DFT results

According to HSE06, Ba$_2$EuUO$_6$ in P2$_1$/c, no. 14 has a theoretical smallest direct gap of 1.56 eV.

According to HSE06, Na$_3$U$_3$NpN$_8$ in R-3m, no. 166 has a theoretical smallest direct gap of 2.50 eV.

According to HSE06, C12H10AgN3O5 in C2 has a theoretical smallest direct gap of 3.27 eV and a theoretical band gap in the presence of spin-orbit coupling of 3.24 eV.

According to HSE06, Rb3NaIr2O8 in C2/m has a theoretical smallest direct gap of 1.91 eV.

According to HSE06, C$_{28}$H$_{22}$N$_4$ in P-1, no. 2 has a theoretical smallest direct gap of 2.61 eV and a theoretical band gap in the presence of spin-orbit coupling of 2.59 eV.

At the HSE06 level, TaMnRhGa in F-43m, no. 216 shows a theoretical smallest direct gap of 1.41 eV, a theoretical band gap in the presence of spin-orbit coupling of 0.75 eV and a theoretical SOC-corrected minimum direct gap of 1.31 eV.

According to HSE06, Ba3SrTe4 in Cmmm has a theoretical smallest direct gap of 2.31 eV, a theoretical band gap in the presence of spin-orbit coupling of 2.01 eV and a theoretical SOC-corrected minimum direct gap of 2.01 eV.

According to GW (G₀W₀@r2SCAN), SrNb2V2O11 in Cm has a theoretical smallest direct gap of 4.01 eV, a QP weight at the VBM of 0.73, a CBM quasiparticle weight Z of 0.77, a theoretical band gap in the presence of spin-orbit coupling of 4.00 eV and a theoretical SOC-corrected minimum direct gap of 4.00 eV. Experimentally, it has a band gap of 2.01 eV (powder, UV-vis diffuse reflectance).